Compound	Symmetry	Case	experiment	Theory	V/N [Å³ per atom]
HgC4N2H14Cl4	P21/c	-	volume 10.93 Å³/atom (293 K, diffraction)	r²SCAN+D4	11
Ag8 Ge1 S8 Sn3 Te4	Fmm2	no spin	-	r²SCAN+rVV10	26
Ca5 Sb3	P63/mcm	-	volume 31.02 Å³/atom (diffraction)	r²SCAN	31
Ba(IO3)2·H2O	C2/c	-	volume 14.91 Å³/atom (diffraction)	r²SCAN+rVV10	14
Ge1 Pd4 Sb1	Pnma	-	-	r²SCAN	16
B2 La1 Pt6	P6/mmm	-	-	r²SCAN	17
Al5 Co4 Si1	C2/m	-	-	r²SCAN	13
scheelite-type lutetium vanadate	I41/a	-	LuVO4 (I41/amd): volume 12.80 Å³/atom (298 K, diffraction)	r²SCAN+rVV10	11
Cu1 Pb1 S3 Y1	Pnma	-	-	r²SCAN	22
Mg2InPN4	Pc	-	-	r²SCAN	12
Sc6Se5S	C2/m	-	-	r²SCAN	20
Bi3 Hf4 Te1	P4mm	-	-	r²SCAN+rVV10	26
Ge6 La1 Mn6	Cmmm	-	-	r²SCAN	17
Al1 K2 Li1 P2	Ibam	-	-	HSE06	23
N5 Y4 Zr1	I4/m	-	-	r²SCAN	14
O12 Rb2 Te3 Ti1	R-3m	-	-	r²SCAN	14
Ga1 Li4 Pd3	R-3m	-	-	r²SCAN	13
D024 ThPd3	-	-	-	r²SCAN	19
MoBe16Sn7Ge8As32	P-4	-	-	r²SCAN	21
Hf2 N1 Zn1	Cmcm	-	-	r²SCAN	15
Ag2 Cd1 S4 Si1	Pc	-	-	r²SCAN	22
SmGaTe2	R-3m	-	-	HSE06+D3	30
As1 B13 Se14	R3	no spin	-	r²SCAN+D4	17
TaCu	P4/nmm	-	-	r²SCAN+rVV10	15
Rh4 Sb3 Te5	R3	-	-	r²SCAN	22
theta-aluminium oxide	-	-	volume 9.37 Å³/atom (diffraction)	r²SCAN+rVV10	9
Be35PdO36	Cm	-	-	r²SCAN	7
Cd2 Hg2 Se5 Zn1	I-4m2	-	-	r²SCAN	28
Al2 Zn1 Zr1	P4/mmm	no spin	-	r²SCAN	17
KSr2ScSi2O8	P-3m1	-	-	r²SCAN	14
Bi1 Cd1 Sb1	P1	-	-	r²SCAN+rVV10	29
MgMo3S4	P-1	-	-	r²SCAN+rVV10	18